{"compound": "MgZnO2", "space_group": "P3m1", "system": "+1.5% biaxial strain in the (0001) plane", "method": "HSE06@PBE", "theoretical direct gap E_g,dir [eV]": 3.691, "measured": "MgZnO2 (alloy, P63mc): band gap = 4.5 eV (film)"}
{"compound": "rhombohedral ordered Sn0.5Ge2.5N4", "space_group": "R-3m", "system": "+2% [1-100] uniaxial strain, lateral dimensions fixed", "method": "PBEsol", "theoretical direct gap E_g,dir [eV]": 0.772}
{"compound": "tetragonal ScBiO2Te", "space_group": "I4mm", "method": "PBE", "theoretical direct gap E_g,dir [eV]": 1.490}
{"compound": "InGaSSe", "system": "2D slab, uniaxially strained by -1% along a shortest lattice vector", "method": "PBE", "theoretical direct gap E_g,dir [eV]": 1.297}